{"formula": "RbKLuF₅", "sg": "C2/m", "xc": "r²SCAN, of the electrons alone, at long wavelengths", "birefringence Δn": 0.015, "refractive index": 1.449}
{"formula": "Hg₂PdF₄", "sg": "Immm", "xc": "r²SCAN, of the electrons alone, at long wavelengths", "birefringence Δn": 0.574, "refractive index": 2.002}
{"formula": "delafossite CuAlO₂", "sg": "R3̄m", "xc": "HSE06, of the electrons alone, at long wavelengths", "birefringence Δn": 0.260, "refractive index": 2.136}
{"formula": "LaBi₂O₄I", "sg": "P4/mmm", "xc": "r²SCAN, of the electrons alone, at long wavelengths", "birefringence Δn": 0.246, "refractive index": 2.470}
{"formula": "CdTaVO6", "sg": "Cm", "xc": "r²SCAN, of the electrons alone, at long wavelengths", "birefringence Δn": 0.230, "refractive index": 2.208}
{"formula": "Cs2NaAl3F12", "sg": "R-3m", "xc": "r²SCAN, of the electrons alone, at long wavelengths", "birefringence Δn": 0.005, "refractive index": 1.427}
{"formula": "NaAs₄O₆Br", "sg": "P3̄1m", "xc": "r²SCAN, of the electrons alone, at long wavelengths", "birefringence Δn": 0.353, "refractive index": 1.967}
{"formula": "ordered In₀.₅Ga₁.₅O₃", "sg": "Cm", "xc": "r²SCAN, of the electrons alone", "birefringence Δn": 0.041, "refractive index": 1.962}
{"formula": "defect chalcopyrite CdGa2S4", "sg": "I-4", "xc": "r²SCAN, of the electrons alone, at long wavelengths", "birefringence Δn": 0.007, "refractive index": 2.330, "lab value": "refractive index 2.3 (in the basal plane)"}
{"formula": "RbKSe", "sg": "P6̄2m", "xc": "r²SCAN, of the electrons alone, at long wavelengths", "birefringence Δn": 0.021, "refractive index": 1.867}
{"formula": "Cs₂RbYCl₆", "sg": "Fm3̄m", "xc": "r²SCAN, of the electrons alone, at long wavelengths", "birefringence Δn": 0.000, "refractive index": 1.570}
{"formula": "RbNa₃(SO₄)₂", "sg": "P3̄m1", "xc": "r²SCAN, of the electrons alone, at long wavelengths", "birefringence Δn": 0.002, "refractive index": 1.513}